First-principles data

Compound  Symmetry  System  Theory  Remark  Result  lab value
CrCl$_2$  Pnnm, no. 58  -  B3LYP  -  spin moment of Cr 3.44 μB  ordered moment = 3.86 μB (distorted rutile, for Cr)
monoclinic CrCl$_3$  -  -  LAK  -  magnetic moment 0.75 μB/atom  CrCl3 (R-3): saturation moment per atom = 0.72 μB (in a saturating field, magnetometry)
CsNO3  P31  -  vdW-DF-cx  -  lattice constant a 10.880 Å; lattice constant c 7.698 Å  a = 10.902, c = 7.74 Å (diffraction)
cubic RbBH$_4$  F$\bar{4}$3m, no. 216  -  r2SCAN  -  bulk modulus 14 GPa  RbBH4 (Fm-3m): bulk modulus = 14.5 GPa
CoPS$_3$  C2/m, no. 12  -  LDA  -  longitudinal speed of sound 4.27 km/s; transverse speed of sound 2.26 km/s; Debye temperature 255 K  -
alpha-La$_2$S$_3$  -  -  HSEsol  -  formation energy -2.47 eV/atom  formation enthalpy = -1184.1 kJ/mol (rhomb, 298 K)
RbSc(SeO$_3$)$_2$  P6$_3$mc, no. 186  -  PBE  -  volume 17.9 Å³/atom  volume = 16.57 Å³/atom (298 K, diffraction)
KNb$_3$O$_8$  Cmcm, no. 63  -  optB86b-vdW  -  volume 15.1 Å³/atom  volume = 14.91 Å³/atom (diffraction)
Na$_2$Ta$_4$O$_{11}$  R$\bar{3}$c, no. 167  geometry optimized with r2SCAN  G0W0@r2SCAN, plus r2SCAN's shift by spin-orbit coupling  -  calculated least direct gap 5.43 eV  smallest direct gap = 4.5 eV (powder, UV-vis diffuse reflectance)
Ni$_3$Sn$_4$  C2/m, no. 12  -  AM05  -  volume 17.4 Å³/atom  volume = 17.86 Å³/atom (diffraction)
Ca2N  R-3m  -  AM05  -  volume 23.4 Å³/atom  volume = 24.02 Å³/atom (298 K, diffraction)
rutile MgF2  P42/mnm  -  BLYP  the highest of several in any direction  LO phonon at Γ 584 cm⁻¹  -
Sr2CaWO6  P21/c  on the r2SCAN structure  G0W0@r2SCAN, plus r2SCAN's shift by spin-orbit coupling  -  calculated least direct gap 5.23 eV  band gap = 3.51 eV (double perovskite, powder, optical gap quoted from earlier work)
hexagonal close-packed Ru  -  -  PBEsol  -  longitudinal speed of sound 7.11 km/s; transverse speed of sound 4.14 km/s; Debye temperature 577 K  longitudinal speed of sound = 6530 m/s (hcp, 293 K), transverse speed of sound = 3668 m/s (polycrystal, 293 K), Debye temperature = 600 K (0 K)
UB2  P6/mmm  -  r2SCAN0  -  lattice constant a 3.126 Å; lattice constant c 4.012 Å  a = 3.14, c = 3.99 Å (hexagonal)
cubic Laves phase LuFe$_2$  -  -  PBE0  -  magnetic moment 1.44 μB/atom  saturation moment per atom = 0.99 μB (4.2 K, saturation magnetization)
BaHgS2  Pmc21  -  BLYP  -  lattice constant a 4.361 Å; lattice constant b 14.977 Å; lattice constant c 7.610 Å  a = 4.217, b = 14.409, c = 7.335 Å (296 K, diffraction, on the paper's own axes)
zinc-blende AlAs  F$\bar{4}$3m, no. 216  -  PET-OMAD, harmonic, on a structure that the potential relaxed and DFT didn't  without LO-TO splitting  highest zone-center phonon 350 cm-1  highest zone-centre phonon = 363 cm⁻¹ (zinc blende, Raman)
half-Heusler ErPdBi  -  -  revPBE+D3  -  volume 23.7 Å³/atom  -
FeB-type YNi  -  -  vdW-DF2  -  lattice constant a 7.147 Å; lattice constant b 4.322 Å; lattice constant c 5.524 Å  a = 7.12 Å (single crystal, single-crystal rotation and Weissenberg X-ray photographs, on the paper's own axes)
MgCu2-type ZrV$_2$  -  -  rVV10  -  magnetic moment 0.00 μB/atom  -
beta-pyrochlore KOs$_2$O$_6$  -  -  r2SCANh  in its own antiferromagnetic order  magnetic moment 0.00 μB/atom  -
tetragonal TlInSe$_2$  -  -  vdW-DF2  -  volume 32.8 Å³/atom  volume = 27.90 Å³/atom (diffraction)
cubic BaZrO3  Pm-3m  on the r2SCAN structure  PBEsol with its own U and V  -  calculated band gap 3.97 eV  band gap = 5.3 eV (cubic perovskite)